Q: What does DFT (LDA) give for Mo₄S₂Se₃Te₃ (P1)?
A: The calculated maximum gap around the Fermi energy is 0.682 eV and the calculated gap between the highest occupied and lowest unoccupied levels is 0.682 eV.

Task: estimate the hybrid DFT (HSE06) result for Cs4AgI3 (Cmmm).
Answer: calculated maximum gap around the Fermi energy 2.633 eV and calculated gap between the highest occupied and lowest unoccupied levels 2.633 eV

Task: estimate the MN12-SX result for a neutral vacant Zr site in ZrI₃ (P3̄1m) (periodic cell with 24 atoms).
Answer: calculated maximum gap around the Fermi energy 1.349 eV and calculated gap between the highest occupied and lowest unoccupied levels 1.349 eV

Task: estimate the SOGGA result for a neutral Ga-on-Y antisite (site 1 of 2) in YGaO3 (C2/c) (40-atom cell).
Answer: calculated maximum gap around the Fermi energy 2.795 eV and calculated gap between the highest occupied and lowest unoccupied levels 2.795 eV

Task: estimate the DFT (LDA) result for In7GaSe7S (Pm).
Answer: calculated maximum gap around the Fermi energy 0.302 eV and calculated gap between the highest occupied and lowest unoccupied levels 0.302 eV

Task: estimate the DFT (r2SCAN) result for a sheet of Na2HfI6.
Answer: calculated maximum gap around the Fermi energy 2.828 eV and calculated gap between the highest occupied and lowest unoccupied levels 2.828 eV

Q: What does M06-SX give for Cu substituting for Mn in UMnO4 (Imma) (1 in 4) (remark: doubtful)?
A: The calculated maximum gap around the Fermi energy is 0.690 eV, the calculated gap between the highest occupied and lowest unoccupied levels is 0.690 eV, the net μ_spin per cell is 14 μ_B and the largest atomic spin magnetic moment is 4.472 μ_B.

Q: What does hybrid DFT (HSE06) give for Ge₄SSeTe₂ (R3m)?
A: The calculated maximum gap around the Fermi energy is 0.565 eV and the calculated gap between the highest occupied and lowest unoccupied levels is 0.565 eV.

Task: estimate the r2SCAN0 result for a Na-on-Ge substitution in GeS₂ (I4̄2d) (substitution level 1/10).
Answer: calculated maximum gap around the Fermi energy 2.698 eV, calculated gap between the highest occupied and lowest unoccupied levels 2.698 eV, net μ_spin per cell 1 μ_B and largest atomic spin magnetic moment 0.356 μ_B
When undoped GeS2 (amorphous, glass) is measured, the optical gap is 3.2 eV (approximate).

Q: What does HISS give for HfS₃ (P2₁/m)?
A: The calculated maximum gap around the Fermi energy is 2.372 eV and the calculated gap between the highest occupied and lowest unoccupied levels is 2.372 eV.
Experimentally, it has an optical gap of 2.8 eV (ZrSe3 type, optical absorption).

Task: estimate the HSE06+D3(BJ) result for TeSe₂ (C2).
Answer: calculated maximum gap around the Fermi energy 1.228 eV and calculated gap between the highest occupied and lowest unoccupied levels 1.228 eV

Q: What does hybrid DFT (HSE06) give for KNaPtTe2 (Cmc21)?
A: The calculated maximum gap around the Fermi energy is 1.691 eV and the calculated gap between the highest occupied and lowest unoccupied levels is 1.691 eV.

Task: estimate the hybrid DFT (HSE06) result for a Mo-on-Cu substitution in CuBC₄N₄ (P4̄3m) (substitution level 1/4) (remark: doubtful: the run may have ended in a false, metastable or unconverged electronic or spin state).
Answer: calculated maximum gap around the Fermi energy 1.310 eV

Task: estimate the hybrid DFT (HSE06) result for Pt substituting for Mg in orthorhombic MgGeN2 (Pna21) (1 in 8).
Answer: calculated maximum gap around the Fermi energy 1.763 eV and calculated gap between the highest occupied and lowest unoccupied levels 1.763 eV
In the lab, MgGeN2 (Pna21) shows a band gap of 4.28 eV (film, optical transmittance).

Task: estimate the hybrid DFT (HSE06) result for Zn₆SSe₅ (Pmm2).
Answer: calculated maximum gap around the Fermi energy 2.401 eV and calculated gap between the highest occupied and lowest unoccupied levels 2.401 eV

Q: What does DFT (PBEsol) give for K₄H₃Cl (Cmmm)?
A: The calculated maximum gap around the Fermi energy is 3.543 eV and the calculated gap between the highest occupied and lowest unoccupied levels is 3.543 eV.

Task: estimate the DFT (LDA) result for an As-on-Se substitution (next to 3 Mo) in WMoS₂Se₂ (P3m1) (substitution level 1/8).
Answer: calculated maximum gap around the Fermi energy 0.670 eV and calculated gap between the highest occupied and lowest unoccupied levels 0.000 eV
Experiment gives WMoS2Se2 (alloy, P63/mmc) an optical gap of 1.74 eV (nanostructure, UV-Vis absorbance).

Task: estimate the DFT (LDA) result for a Ge-on-Mg substitution in lithium niobate-type MgTiO₃ (substitution level 1/8) (remark: doubtful).
Answer: calculated maximum gap around the Fermi energy 1.738 eV
In the lab, undoped MgTiO3 (R-3) shows a band gap of 3.7 eV (298 K).

Task: estimate the GAM result for Na₂ScCrSe₄ (P2/m).
Answer: calculated maximum gap around the Fermi energy 0.227 eV and calculated gap between the highest occupied and lowest unoccupied levels 0.227 eV

Task: estimate the hybrid DFT (HSE06) result for a neutral Cu self-interstitial in CsCuZnSe₂ (Cmme) (periodic cell with 30 atoms).
Answer: calculated maximum gap around the Fermi energy 2.546 eV and calculated gap between the highest occupied and lowest unoccupied levels 0.000 eV

Task: estimate the hybrid DFT (HSE06) result for KAlC2O6 (R-3).
Answer: calculated maximum gap around the Fermi energy 6.771 eV and calculated gap between the highest occupied and lowest unoccupied levels 6.771 eV

Q: What does DD-r2SCANH give for Mo substituting for Nb in NbVO5 (C2/m) (1 in 6) (remark: doubtful)?
A: The calculated maximum gap around the Fermi energy is 2.444 eV.

Task: estimate the hybrid DFT (HSE06) result for MnBi₂Te₄ (P1̄) (remark: not the ground state).
Answer: calculated maximum gap around the Fermi energy 1.086 eV, calculated gap between the highest occupied and lowest unoccupied levels 1.086 eV and largest atomic spin magnetic moment 4.646 μ_B
Measurements on MnBi2Te4 (R-3m) find a band gap of 0.17 eV (single crystal, 30 K, infrared interband onset) and an ordered moment of 4.04 μB (for Mn, 10 K, neutron powder diffraction).

Q: What does DFT (PBEsol) give for a neutral K vacancy in KReO4 (I41/a) (24-atom cell)?
A: The calculated maximum gap around the Fermi energy is 4.120 eV and the calculated gap between the highest occupied and lowest unoccupied levels is 0.000 eV.